At the r²SCAN level, Y10PN (space group P2/m) (ε_biax = +1% in the (001) plane) shows a longest distance from Y to its first shell of neighbours of 3.917 Å and a strain normal to the (001) plane of -0.417 %. At the r²SCAN level, the hafnium gallium nitride Hf2GaN (space group R3m) (under 10 GPa) shows a volume of 15 Å³ per atom. In experiments on MgAl2O4 (Fd-3m), the electronic permittivity is 3 (square of refractive index) and the refractive index is 1.718 (powder, at 589 nm, grain immersion). At the r²SCAN+D3(BJ) level, MgAl2O4 spinel (space group Fd-3m) shows a lowest optical phonon at the zone centre (negative if imaginary) of 266.3 cm⁻¹, a mean electronic relative permittivity of 2.897, a long-wavelength refractive index (mean over directions) of 1.702 and a birefringence (extraordinary less ordinary index) of 0.000. According to r²SCAN, the vanadium silicide V5Si (space group Cmmm) (under 3 GPa) (remark: without LO-TO splitting) has a highest zone-center phonon of 407 cm⁻¹. At the HSE level, ordered TaTiGe0.5Si0.5 (space group P4mm) (remark: without LO-TO splitting) shows a highest zone-center phonon of 421 cm⁻¹. At the r²SCAN+SOC level, intermetallic Y2PtCuAl4 (space group Amm2) shows a density of states within about 0.2 eV of the Fermi level of 0.247 states/eV per atom. At the GGA-PBEsol level, BaNi2Si2O7 (space group I4/mmm) (remark: not the ground state) shows a lowest optical phonon at the zone centre (negative if imaginary) of -249.7 cm⁻¹. At the r²SCAN level, the calcium ruthenium nickel silicide CaRuNiSi2 (space group I-4m2) shows a calculated band gap of 0.0 eV.